Simulation summary

Task: estimate the r2SCAN+U shifted to the HSE06 gap result for CuMnO$_3$ in No. 2.
Answer: n (λ = 589 nm, E at 41° to c) 2.67, refractive index at 589 nm in a direction 37° from the b axis 2.90 and refractive index at 589 nm for light polarized at 38° to a 2.96

Q: What does r²SCAN give for La$_3$NiSn$_7$ in No. 38?
A: The C$_{11}$ is 105 GPa, the C$_{12}$ is 49.4 GPa, the C$_{13}$ is 40.9 GPa, the C$_{22}$ is 118 GPa, the C$_{23}$ is 36.6 GPa and the C$_{33}$ is 96.3 GPa.

Task: estimate the r²SCAN result for La$_3$PdO$_6$ in No. 148.
Answer: ratio of bulk modulus to shear modulus 2.46, speed of longitudinal sound waves 5.59 km/s, transverse elastic wave velocity v$_t$ 2.87 km/s, Debye velocity 3.22 km/s, Θ$_D$ 384 K and minimum lattice thermal conductivity 1.0 W/(m K)

Q: What does r2SCAN+rVV10 give for K$_3$NpPu$_3$S$_8$ in No. 166?
A: The conduction-band effective mass is 3.70 m₀.

Q: What does r2SCAN+U+rVV10 give for Tl3Mn2Cl2F5 in I4/mmm?
A: The mean atomic volume is 18.5 Å³/atom.

Task: estimate the r2SCAN+rVV10 result for Cs3PdS2 in R-3c.
Answer: magnetic moment per atom 0.17 Bohr magnetons per atom

Q: What does r²SCAN give for Cu3ReBr2F6 in C2/m?
A: The ΔE$_f$ is -1.49 eV/atom.

Q: What does r²SCAN give for Sr3Sc2IrO9 in P-3m1?
A: The conduction-band effective mass is 1.70 m₀.

Task: estimate the r2SCAN+rVV10 result for Rb$_2$AgCl$_3$ in No. 62.
Answer: linear pressure coefficient of E$_g$ 56.8 meV/GPa, computed ∂E$_g$/∂(ln V) -1.19 eV, computed logarithmic volume derivative of the minimum direct bandgap -1.19 eV and modulus of hydrostatic compression 21.0 GPa
In the lab, it shows a bulk modulus of 19.5 GPa (single crystal, 293 K, single-crystal X-ray diffraction in a diamond anvil cell).

Task: estimate the r2SCAN shifted to the HSE06 gap result for ErCdNpO$_6$ in No. 102.
Answer: n$_o$(589 nm) 2.23 and refractive index along the c axis at 589 nm 2.30

Q: What does r²SCAN give for TaV$_3$Mn$_4$ in No. 47?
A: The unscreened plasma energy of the conduction electrons is 4.62 eV, the minimum principal-axis bare plasma energy ħω_p,min is 4.25 eV, the lowest plasmon energy is 16.50 eV, the α$_s$ (opaque sample) is 45 %, the visible transmittance T$_{vis}$ at a film thickness of 10 nm is 23 % and the spectral width of the indefinite-permittivity range is 0.00 eV.

Task: estimate the HSE result for hexagonal Ba3 Ce1 O9 Ru2 in P63/mmc, No. 194.
Answer: computed band-gap energy 1.56 eV